| Compound | Symmetry | Functional | Result | experiment |
|---|---|---|---|---|
| KAg2SbS3 | P-1 | r2SCAN+rVV10 | computed bandgap 1.92 eV | - |
| copper diphosphide | P21/c | LAK | cell length a 5.846 Å; cell length b 4.868 Å; c-axis lattice parameter 7.636 Å; β 112.22 degrees | a = 5.8, b = 4.806, c = 7.526 Å (X-ray diffraction, on the paper's own axes) |